DFT results

Formula & Symmetry & System & Theory & Remark & Result & measured \\
\hline
tetragonal Ga$_{2}$Te$_{5}$ & I4/m, tetragonal & - & AM05 & - & orientationally averaged effective hole mass (harmonic average) 0.303 m_0 & - \\
BaMgAg2Au3 & C2 & - & HSE12s & - & V/N 22 Å³/atom & - \\
hexagonal Cu$_{4}$PdSr & P$\bar{6}$m2, hexagonal & (0001) biaxial strain, ε = -0.75% & N12 & - & strain energy 0.663 meV atom⁻¹; average in-plane stress (tensile positive) -1.145 GPa & - \\
trigonal FGaS & P3m1, trigonal & at 2 GPa & GW (G0W0@r²SCAN) & - & calculated energy gap 5.5 eV & - \\
D022-Ni$_{3}$Ti & - & - & DFT (LDA) & - & electronic density of states near the Fermi level (within about 0.2 eV) 0.784 states/eV per atom; ⟨v$_{F}$⟩ 2.192 10⁵ m/s & - \\
tetragonal Fe$_{5}$MnNi$_{2}$ & P4$_{2}$/mmc, tetragonal & - & WC & doubtful: it includes the strain energy of another functional's geometry & E − E(I4/mmm ordering) 9.345 meV atom⁻¹ & - \\
tetragonal Ga$_{2}$YZn$_{2}$ & I4/mmm, tetragonal & - & PET-OMat-S (machine-learned potential) & - & wavenumber of the lowest-lying optical phonon at the Brillouin zone centre (negative if imaginary) 67.04 cm^-1 & - \\
tetragonal BiFeO$_{4}$ & I4$_{1}$/a, tetragonal & at 6 GPa & DFT-r2SCAN & - & net magnetic moment μ 0.5 Bohr magnetons per atom & - \\
orthorhombic Ga$_{3}$In$_{3}$PSb$_{5}$ & Pmm2, orthorhombic & - & DFT-HSE06 & - & electronic density of states near the Fermi level (within about 0.4 eV) 0.333 states/eV per atom & - \\
CoMnVS4 & Cm & spins 120° spiral & DFT-PBEsol & - & largest local magnetic moment (spin contribution) 1.044 μ_B; energy relative to the solution from a ferromagnetic initial guess 49.56 meV per Mn atom; electronic density of states near the Fermi level (within about 0.4 eV) 0.615 states/eV per atom & - \\
tetragonal Al$_{4}$Ba & I4/mmm, tetragonal & - & DFT-r2SCAN & without LO-TO splitting & ω$_{max}$(Γ) 329 cm^-1 & - \\
hexagonal GaP$_{2}$Zr$_{6}$ & P$\bar{6}$2m, hexagonal & - & DFT-r2SCAN & - & V/N 19 Å³/atom & - \\
tetragonal Ba$_{4}$Ge$_{3}$O$_{10}$ & I4/mmm, tetragonal & - & DFT-HSE06 & - & calculated energy gap 2.0 eV & - \\
orthorhombic Ga$_{3}$Rh$_{4}$Sc & Pmmm, orthorhombic & - & MS-PBEl & - & formation energy from the elements -0.9 eV per atom & - \\
C10H18Br2N4S2Sn & P-1 & - & r²SCAN+D3(BJ) & - & lattice parameter a 6.922 Å; lattice parameter b 7.244 Å; lattice parameter c 8.656 Å; density 2.166 g/cc; mean nearest-neighbor separation 1.217 Å; shortest C–X distance (X in the first shell) 1.074 Å & a = 8.641, b = 7.236, c = 7.337 Å (293 K, X-ray diffraction, on the paper's own axes) \\
cubic CoPt$_{7}$ & Fm$\bar{3}$m, cubic & - & HISS & doubtful; without LO-TO splitting & ω$_{max}$(Γ) 210 cm^-1 & - \\
monoclinic C$_{3}$Cr$_{2}$La$_{2}$ & C2/m, monoclinic & - & DFT-PBEsol & - & V/N 14 Å³/atom & - \\
rhombohedral CaO$_{8}$Pd$_{4}$ & R$\bar{3}$m, rhombohedral & (0001) biaxial strain, ε = -3% & DFT-r2SCAN & - & average in-plane stress (tensile positive) -7.292 GPa & - \\
MgCu2TiO4 & I-4 & - & DFT-HSE06 & - & conduction-band effective mass 0.54 m_0 & - \\
tetragonal ordered InAs$_{0.875}$Sb$_{0.125}$ & I$\bar{4}$2m, tetragonal & - & PBEsol+D3(BJ) & doubtful: it includes the strain energy of another functional's geometry & formation energy from the elements -0.1 eV per atom & - \\
cubic CdPo & F$\bar{4}$3m, cubic & - & SCAN+rVV10 & - & V/N 37 Å³/atom & volume = 37.01 Å³/atom (diffraction) \\
orthorhombic Ni$_{10}$Se$_{4}$SiSn & Cmmm, orthorhombic & -1.6% uniaxial strain parallel to [001] & r²SCAN+rVV10 & - & electronic density of states near the Fermi level (within about 0.4 eV) 0.567 states/eV per atom; strain energy 1.520 meV atom⁻¹; σ$_{uniaxial}$ (tensile > 0) -2.226 GPa & - \\
orthorhombic Fe$_{3}$Pt & Immm, orthorhombic & - & PET-OMat-S (machine-learned potential) & - & bulk modulus K 161 GPa & - \\
rhombohedral Ni$_{6}$Ti$_{7}$ & R$\bar{3}$m, rhombohedral & (0001) biaxial strain, ε = +1.5% & MEAM (force field) & - & strain energy 5.629 meV atom⁻¹; average in-plane stress (tensile positive) 4.272 GPa & - \\
orthorhombic MoO$_{8}$Ta$_{2}$ & Cmm2, orthorhombic & - & DFT-PBEsol & doubtful: two programs disagree under PBEsol & 589 nm reflectivity 25.43 %; real refractive index (589 nm) 3.033; 193 nm extinction coefficient 1.150 & - \\
orthorhombic ordered In$_{0.4}$Ga$_{0.6}$As & Imm2, orthorhombic & - & GFN1-xTB (tight binding) & - & V/N 25 Å³/atom & - \\
Co3Ni5Al4 & P3m1 & - & SevenNet-l3i5 (machine-learned potential) & - & formation energy from the elements -0.4 eV per atom & - \\
WC-type NNb & P$\bar{6}$m2, hexagonal & shear strain of +4.5% between the [0001] and [11$\bar{2}$0] directions & CHGNet 0.3.0 (machine-learned potential) & - & strain energy 4.706 meV atom⁻¹; shear stress 2.993 GPa & - \\
SrMnIrAs2 & F222 & - & DFT-r2SCAN & - & electronic density of states near the Fermi level (within about 0.4 eV) 0.395 states/eV per atom; largest local magnetic moment (spin contribution) 3.209 μ_B & - \\
orthorhombic N & Cmcm, orthorhombic & - & GW (G0W0@HSE06) & - & calculated E$_{g}$ (direct) 14.23 eV & N2 (Pa-3): optical gap = 8.5 eV (film, 6 K, VUV absorption) \\
cubic CoSiTa & F$\bar{4}$3m, cubic & - & PET-OMat-S (machine-learned potential) & - & formation energy from the elements -0.6 eV per atom & - \\
orthorhombic Br$_{3}$ClGeTl$_{2}$ & Immm, orthorhombic & - & DFT-r2SCAN & - & formation energy from the elements -0.9 eV per atom & - \\